According to r²SCAN+D3(BJ), C3H5AuClN (P21/m) (remark: doubtful) has an electron band mass of 2.34 m_0. According to GGA-PBEsol, Cd<sub>5</sub>Mg<sub>2</sub>Se<sub>7</sub> (R3m) has an electron band mass of 0.09 m_0. According to mBJ, 15R-SiC (R3m) (+1.6% uniaxial strain along [1-100]) has an electron band mass of 0.38 m_0. When unstrained SiC (15R, R3m) is measured, the electron mass is 1 m_e. At the GGA-PBEsol level, CaIn<sub>2</sub>Te<sub>4</sub> (I422) (-3% (001) biaxial strain) shows an electron band mass of 0.28 m_0. According to HSE12s, hexagonal zinc telluride (P6<sub>3</sub>mc) has an electron band mass of 0.12 m_0. As measured, ZnTe (F-43m) has an electron mass of 0.13 m_e. According to MVS, C<sub>6</sub>F<sub>6</sub> (P2<sub>1</sub>/c) has an electron band mass of 0.72 m_0. At the HSE level, BaS<sub>3</sub>Si (C2/m) shows an electron band mass of 0.69 m_0. At the GGA-PBEsol level, AgGaOS (P2<sub>1</sub>/c) shows an electron band mass of 0.29 m_0. According to rev-vdW-DF2, B<sub>2</sub>CdF<sub>2</sub>O<sub>3</sub> (P31m) has an electron band mass of 0.54 m_0. At the GGA-PBEsol level, AgBGeS4 (I-4) shows an electron band mass of 0.38 m_0. According to r²SCAN+D3(BJ)+SOC, AsP<sub>3</sub>Si<sub>2</sub>Zn<sub>2</sub> (C2) (remark: doubtful) has an electron band mass of 0.35 m_0. At the MS-PBEl level, Mg<sub>3</sub>S<sub>2</sub>SeTeZn (Fmm2) shows an electron band mass of 0.23 m_0. According to r²SCAN+rVV10, Ge<sub>6</sub>PbSe<sub>3</sub>Te<sub>4</sub> (R3m) has an electron band mass of 0.38 m_0. At the PBEsol+D3(BJ) level, Sr<sub>3</sub>Al<sub>2</sub>O<sub>6</sub> (tristrontium aluminate) (I4/mmm) (-2.4% (100) biaxial strain) shows an electron band mass of 0.57 m_0. According to GGA-PBEsol, AlGaO<sub>3</sub> (C2/c) (-1.6% (001) biaxial strain) has an electron band mass of 0.33 m_0. According to r²SCAN, HfIn<sub>2</sub>MgO<sub>6</sub> (R-3) (-1.5% [1-100] uniaxial strain) has an electron band mass of 0.35 m_0. According to PBEsol+D3(BJ), GeO<sub>3</sub>Sn (Cmcm) has an electron band mass of 0.49 m_0. At the GGA-PBEsol level, HNaTe (P2<sub>1</sub>/m) shows an electron band mass of 0.48 m_0. At the GLLB-SC level, BiCa<sub>2</sub>NbO<sub>6</sub> (C2/m) (-3% [010] uniaxial strain) (remark: doubtful) shows an electron band mass of 0.69 m_0. According to rVV10, C<sub>12</sub>H<sub>12</sub>N<sub>2</sub>Te<sub>2</sub> (P-1) has an electron band mass of 0.99 m_0. At the r²SCAN+D3(BJ) level, C<sub>3</sub>H<sub>5</sub>NS<sub>2</sub> (P-1) (under an applied pressure of 3 GPa) shows an electron band mass of 2.20 m_0. According to r²SCAN+SOC, Li<sub>4</sub>SSe<sub>3</sub>Te<sub>4</sub>Y<sub>4</sub> (Pm) (remark: doubtful) has an electron band mass of 1.01 m_0. According to WC, CsScS2 (R-3m) has an electron band mass of 0.52 m_0. According to r²SCAN-L, Cd<sub>3</sub>MgSe<sub>3</sub>Te (Amm2) (fixed MgZn<sub>3</sub>Se<sub>3</sub>Te cell) (remark: doubtful: a control may not isolate what it is meant to, or may not be quite as described) has an electron band mass of 0.15 m_0. According to WC, BK<sub>3</sub>P<sub>2</sub> (C2/c) (remark: doubtful) has an electron band mass of 0.71 m_0. At the r²SCAN level, GeIn<sub>4</sub>P<sub>2</sub>Te (I-42m) shows an electron band mass of 0.03 m_0. According to r²SCAN+D3(BJ), C2I4O2Pt2 (C2/c) (-0.8% biaxial strain in the (010) plane) (remark: doubtful) has an electron band mass of 2.20 m_0. At the HSE level, CoSeCl (C2/m) (remark: doubtful) shows an electron band mass of 0.82 m_0. At the r²SCAN+D3(BJ) level, C<sub>8</sub>H<sub>26</sub>Al<sub>2</sub>N<sub>4</sub> (P-1) shows an electron band mass of 1.11 m_0. At the mBEEF level, LiNaNb<sub>2</sub>S<sub>4</sub> (P-3m1) shows an electron band mass of 0.64 m_0. According to r²SCAN+D3(BJ), BrI<sub>3</sub>La<sub>2</sub>O<sub>4</sub>Y<sub>2</sub> (I4mm) has an electron band mass of 0.84 m_0. At the r²SCAN level, 6H-zinc sulfide (+3% [11-20] uniaxial strain) shows an electron band mass of 0.19 m_0. In experiments on unstrained ZnS (hexagonal (C6v)), the electron mass is 0.28 m_e (single crystal).